Computed values

We ran DFT-PBEsol on Na₅InS₄ (P2₁/m) and found that its mean electron effective mass is 0.27 m_e.
When Ca3P2 (P-3m1) (-1% uniaxial strain along [11-20]) is calculated with DFT-PBEsol, the volume is 25 Å³/atom.
Experiment gives Ag (P63/mmc) a volume of 17.81 Å³/atom (diffraction). When hcp Ag (P6₃/mmc) is calculated with DFT-r2SCAN, the volume is 17 Å³/atom.
When ZnSnS₂ (P-6m2) is calculated with HSE06@PBE, the calculated smallest direct gap is 1.342 eV.
We ran DFT-PBE on TaSiC2 (P3m1) and found that its lowest optical phonon at the zone centre (negative if imaginary) is 52.63 cm⁻¹.
When In4GaAlAs6 (Cm) is calculated with DFT-PBEsol, the density is 5.284 g/cm³, the mean distance to the nearest neighbour is 2.553 Å, the lattice constant a is 18.34 Å, the lattice constant b is 4.207 Å, the lattice constant c is 8.413 Å and the β of the conventional cell is 103.3 °.
We ran GFN1-xTB (tight binding) on W₃ReS₂Se₆ (Pm) (remark: doubtful: it relaxed to a cell whose proportions differ from the given one's by over 8%) and found that its volume is 18 Å³/atom.
We ran MACE-MPA-0 (machine-learned potential) on an atomically thin sheet of Ti₂S₃Se (uniaxially strained by +2% along a shortest lattice vector) and found that its energy relative to the unstrained cell is 2.774 meV/atom and its uniaxial stress, positive in tension is 1.333 N/m.
In experiments on KTaO3 (perovskite, Pm-3m), the formation enthalpy is -1408 kJ/mol, or -2.919 eV/atom (powder, calorimetry). When KTaO3 (R-3) is calculated with DFT (LDA) (remark: doubtful: it includes the strain energy of another functional's geometry), the formation energy is -3.0 eV/atom.
When Li₂SbNbO₆ (R-3) (uniaxially strained by -1% along [11-20]) is calculated with DFT-PBEsol (remark: doubtful), the hole mass (harmonic mean over directions) is 2.007 m_e.
We ran PBE+D3(BJ) on InGaS₂ (P-6m2) and found that its mean electron effective mass is 0.16 m_e.
We ran DFT-r2SCAN on Co₂RhNiP₂ (P-62m) (uniaxially strained by -1% along [0001]) (remark: doubtful) and found that its density of states within about 0.4 eV of the Fermi level is 0.592 states/eV per atom and its spin polarisation near the Fermi level is -60.96 %.
We ran DFT (LDA) on Zn₃Bi₂ (Pn-3m) and found that its volume is 26 Å³/atom.
We ran MACE-MPA-0+D3(BJ) (machine-learned potential) on AgH (P6₃mc) and found that its volume is 11 Å³/atom.
Experiment gives unstrained Zn (P63/mmc) a volume of 15.21 Å³/atom (diffraction). We ran PET-OMat-S (machine-learned potential) on hcp Zn (P63/mmc) (+2% uniaxial strain along [0001]) (remark: doubtful: it relaxed to a cell whose proportions differ from the given one's by over 8%) and found that its volume is 15 Å³/atom.
When Sb₂Ga₂N₃As (Cm) is calculated with DFT (LDA), the volume is 18 Å³/atom.